DFT results

* LiAl3 intermetallic (P63/mmc, no. 194): DFT (r2SCAN) incompressibility 67 GPa
* germanium dioxide (I4/m, no. 87): DFT (r2SCAN) volume 10.2 A^3/atom; vs measured: GeO2 (P42/mnm): volume 9.26 Å³/atom (diffraction)
* Na3SbO (P-1, no. 2): r²SCAN+rVV10 volume 23.5 A^3/atom
* Mg3HgB6O13 (Cmc21): hybrid DFT (HSE06) computed band-gap energy 4.81 eV
* Ca2Al2Ge2Te (P63/mmc, no. 194): DFT (r2SCAN) volume 24.5 A^3/atom
* lanthanum oxide (R-3c, no. 167): DFT (r2SCAN) modulus of rigidity (G) 42 GPa, elastic modulus 110 GPa
* Ti2Nb4N3Cl5F (Cm, no. 8), scheme: MBD-FI, parts: layers: HSE06+MBD-FI (on r²SCAN+D4's structures) interlayer binding energy (HSE06+MBD-FI) 13.7 meV/Å^2
* ordered Mg0.75Zn0.25S (Pmn21, no. 31): r²SCAN, without spin-orbit coupling, over all directions effective mass of electrons 0.28 m0
* magnesium selenide (P4/nmm, no. 129): hybrid DFT (HSE06) computed band-gap energy 2.95 eV; vs measured: MgSe (zinc blende, F-43m): band gap 4.05 eV (300 K)
* Re3B (rhenium boride) (C2/m, no. 12), without spin polarization: DFT (r2SCAN) ρ 19.16 g/cm3, cohesive energy (E_coh) 7.43 eV atom⁻¹, N(E_F) 0.504 per eV per atom; vs measured: Re3B (orthorhombic, Cmcm): density 19.36 g/cm³ (theoretical density from lattice)
* Ba2HfOsO6 (Fm-3m), neutral O vacancy: DFT (r2SCAN) change in net magnetic moment per vacancy 0.00 μ_B
* CaCu2O4 (calcium copper oxide) (I41/a, no. 88): DFT (r2SCAN) E_form -1.50 eV atom⁻¹